DFT results

Crystal; Symmetry; Case; Functional; Remark; Result; lab value
Mg2 Ni3 P1; R-3m; +0.5% uniaxial deformation along [0001]; PBE; -; "density of states within about 0.2 eV of the Fermi level 0.526 states/eV per atom; energy relative to the unstrained cell 0.212 meV/atom; uniaxial stress, positive in tension 1.144 GPa"; -
zinc silicon nitride; P3m1; -; PBE0@PBE; -; computed band gap 2.8 eV; -
ordered CuCl0.5Br0.5; Amm2; -; AM05; -; volume 17 Å³ per atom; -
Hf1 O8 Si3; C2; +1.6% strain along the [001] axis, no transverse cell relaxation; WC; -; computed band gap 5.5 eV; -
Cl2 F6 Mo1 V1; Fm-3m; -; PBE; not the ground state; volume 14 Å³ per atom; -
GaI3; -; sheet; HSE06+D3(BJ); -; computed smallest direct gap 2.352 eV; -
trigonal elemental selenium; -; -; PBEsol+D3; -; lowest optical phonon at the zone centre (negative if imaginary) 137.1 cm⁻¹; -
purple plague (AuAl2); Fm-3m; +0.8% uniaxial deformation along [001]; PBE+D3(BJ); -; "density of states within about 0.2 eV of the Fermi level 0.302 states/eV per atom; mean Fermi velocity 10.91 10⁵ m/s; energy relative to the unstrained cell 0.222 meV/atom; uniaxial stress, positive in tension 0.527 GPa"; -
B1 indium(III) nitride; -; (001) biaxial strain, ε = +0.8%; RPBE; -; "energy relative to the unstrained cell 1.358 meV/atom; mean in-plane stress, positive in tension 1.758 GPa"; -
Bi1 Ca2 O6 Ta1; I4/m; under 4 GPa; MACE-MPA-0 (machine-learned potential); -; volume 14 Å³ per atom; -
hafnium germanate; Pmn21; (001) biaxial strain, ε = +1.6%; HSE06@PBE; -; computed band gap 5.6 eV; -
2H-copper(I) gallium oxide; -; (0001) biaxial strain, ε = -1%; r²SCAN; -; volume 11 Å³ per atom; unstrained CuGaO2 (R-3m): volume 11.32 Å³/atom (diffraction)
Ge2 Mg1 O5 Sn1; P3m1; -; rVV10; -; formation energy -1.5 eV per atom; -
Nb2 S6 Sn1; P-3m1; -; r2SCAN+rVV10; -; formation energy -1.0 eV per atom; -
Cr1 F4 Mn1; Cmmm; -; PBEsol; -; "density 4.051 g/cm³; mean distance to the nearest neighbour 2.024 Å; lattice constant a 6.644 Å; lattice constant b 6.720 Å; lattice constant c 3.359 Å; mean distance from the Cr site to its 6 nearest neighbours 2.071 Å"; -
Hg4SnSe5; I4/mmm; -; MS2; -; density of states within about 0.2 eV of the Fermi level 0.290 states/eV per atom; -